{"formula": "ZrCuGeAs", "sg": "P4/nmm", "case": "Si substituting for Ge, 12.5% Si", "xc": "DFT-HSE06", "DOS within ~0.4 eV of EF [states/eV per atom]": 0.122}
{"formula": "YGeS", "sg": "I4/mmm", "xc": "vdW-DF3-opt2", "DOS within ~0.2 eV of EF [states/eV per atom]": 0.346}
{"formula": "V₅MoMn₄", "sg": "P4/mmm", "xc": "PET-OMat-S (machine-learned potential)", "remark": "without LO-TO splitting", "top zone-centre optical mode [cm-1]": 361}
{"formula": "alpha-V₂O₅", "sg": "Pmmn", "case": "(100) surface plane, d_slab = 5.3 Å", "expt.": "bulk V2O5 (Pmmn): smallest direct gap = 2.3 eV (powder, diffuse reflectance)", "xc": "HISS", "calculated minimum direct band gap [eV]": 4.744}
{"formula": "Ru", "case": "substitutional copper dopant, 2.78% Cu-doped, under +1.6% (0001) epitaxial strain", "xc": "optB88-vdW", "DOS within ~0.4 eV of EF [states/eV per atom]": 0.837}
{"formula": "Mg₃WN₄", "sg": "Pmn2₁", "case": "tantalum atom occupying a tungsten lattice site, site fraction 1/4", "xc": "optB86b-vdW+U", "net spin magnetization integrated over the cell [μ_B]": 0.966, "largest on-site spin moment [μ_B]": 0.127}
{"formula": "RhPt₂Pd₈", "sg": "C2/m", "xc": "DFT-HSE06", "remark": "doubtful: it includes the strain energy of another functional's geometry", "formation energy per atom [eV/atom]": 0.02}
{"formula": "PtPd2Ni9", "sg": "P4/mmm", "case": "Zn substituting for Pt, 1 in 4", "xc": "r2SCAN+rVV10", "DOS within ~0.4 eV of EF [states/eV per atom]": 1.079, "spin polarization near EF [%]": -72.50, "net spin magnetization integrated over the cell [μ_B]": 31.46, "largest on-site spin moment [μ_B]": 0.873}
{"formula": "Ru₂InSn", "sg": "P4/mmm", "case": "neutral missing indium atom, 32-atom supercell, elemental reference states", "xc": "DFT-PBEsol", "remark": "doubtful", "defect formation energy [eV]": 3.02}
{"formula": "TaNi3", "sg": "P63/mmc", "case": "Mo substituting for Ta, 1 in 6", "xc": "DFT-PBEsol", "ΔE_sub [eV]": 1.22}
{"formula": "Ca₆Pt₅Au", "sg": "Immm", "case": "(001) surface plane, d_slab = 22.0 Å", "xc": "r2SCAN+SOC", "work function Φ [eV]": 2.95}
{"formula": "ZrVS₄", "sg": "Pc", "case": "(010) surface plane, d_slab = 12.0 Å", "xc": "BLYP", "net magnetization [μ_B/atom]": 0.17}
{"formula": "Ca₆Pd₅", "sg": "C2/m", "case": "platinum atom occupying a palladium lattice site (site 1 of 3), site fraction 1/15", "xc": "DFT-PBEsol", "DOS within ~0.4 eV of EF [states/eV per atom]": 0.382}
{"formula": "HfNb5C4", "sg": "P-1", "case": "neutral Nb interstitial, 30-atom cell", "xc": "rev-vdW-DF2", "DOS within ~0.4 eV of EF [states/eV per atom]": 0.423}
{"formula": "Zr₃AlC₂ MAX phase", "sg": "P6₃/mmc", "case": "zinc atom occupying an aluminum lattice site, site fraction 1/6", "xc": "r2SCAN+D3(BJ)-ATM", "DOS within ~0.4 eV of EF [states/eV per atom]": 0.333}
{"formula": "Ti7Fe4Co2", "sg": "C2/m", "xc": "SevenNet-0 (machine-learned potential)", "formation energy per atom [eV/atom]": -0.36}
{"formula": "Ta₂Nb₂Ir₅", "sg": "Immm", "xc": "DFT (LDA)", "remark": "doubtful: the cells may differ in a second way, such as a distortion that only some of them made, so their differences needn't come from the stated change", "DOS within ~0.4 eV of EF [states/eV per atom]": 0.619}
{"formula": "Au₃In₃Sn₂", "sg": "Pmm2", "case": "(110) surface plane, d_slab = 7.1 Å", "xc": "DFT-HSE06", "work function Φ [eV]": 4.28}
{"formula": "K₂NaP", "sg": "P6₃mc", "xc": "DFT-r2SCAN", "V/N [Å³/atom]": 31.5}
{"formula": "Mg₉In₂Al", "sg": "P4/mmm", "case": "neutral interstitial nitrogen atom, 48-atom supercell, elemental reference states", "xc": "MACE-MPA-0 (machine-learned potential)", "defect formation energy [eV]": -0.87}
{"formula": "PtSe₄", "sg": "P2₁/c", "xc": "rVV10", "calculated VBM–CBM gap [eV]": 0.00}
{"formula": "YGaI₄", "sg": "C2/m", "case": "2D slab, number of layers: 3", "xc": "r2SCAN+rVV10", "electron affinity (EA) [eV]": 3.93}
{"formula": "Ca₂Ag₃AuGe₂S₄Se₄", "sg": "P2", "xc": "PBEsol+D3(BJ)", "remark": "doubtful: it includes the strain energy of another functional's geometry", "energy relative to the composition-weighted average of CaAu₂GeS₂Se₂ and CaAg₂GeS₂Se₂ in their C2 forms [meV/atom]": 9.436}
{"formula": "Sn₅Se₆", "sg": "C2/m", "case": "(010) surface plane, d_slab = 6.1 Å", "xc": "DFT (LDA)", "remark": "doubtful", "DOS within ~0.2 eV of EF [states/eV per atom]": 0.587}
{"formula": "MgAl₂Se₄", "sg": "I-4", "case": "neutral missing aluminum atom (site 1 of 2), 35 atoms per supercell", "xc": "PBEsol+D3(BJ)", "net spin magnetization integrated over the cell [μ_B]": 0.999, "largest on-site spin moment [μ_B]": 0.244}
{"formula": "TiRhZn", "sg": "Cmcm", "xc": "PET-OMat-S (machine-learned potential)", "V/N [Å³/atom]": 15.1}
{"formula": "CaNi₂O₅", "sg": "Pmmn", "case": "(100) surface plane, d_slab = 8.9 Å", "xc": "PBEsol+DMFT", "max. long-lived d moment (PM state) [μ_B]": 1.334, "highest instantaneous on-site magnetic moment of the d electrons [μ_B]": 1.586}
{"formula": "Sr2ZnNAs", "sg": "P21/m", "case": "(010) surface, 6.0 Å film", "xc": "DFT-PBEsol", "electron affinity (EA) [eV]": 2.90}
{"formula": "quaternary Heusler CrFeCoGa", "sg": "F-43m", "xc": "PBEsol+DMFT", "max. long-lived d moment (PM state) [μ_B]": 1.906, "highest instantaneous on-site magnetic moment of the d electrons [μ_B]": 2.666}
{"formula": "HfO₂", "sg": "Pmn2₁", "expt.": "HfO2 (phase not stated): density = 10 g/cm³", "xc": "DFT-HSE06", "lattice constant a [Å]": 3.404, "cell length b [Å]": 5.124, "cell length c [Å]": 3.766, "density ρ [g/cm³]": 10.64, "average nearest-neighbour interatomic distance [Å]": 2.065, "shortest nearest-neighbor distance [Å]": 2.055}
{"formula": "TiTe", "sg": "Pnma", "case": "(110) surface plane, d_slab = 9.7 Å", "xc": "r2SCAN+rVV10", "work function Φ [eV]": 4.16}
{"formula": "LiAg3Cl4", "sg": "I-42m", "xc": "DFT-PBEsol", "remark": "without LO-TO splitting", "top zone-centre optical mode [cm-1]": 328}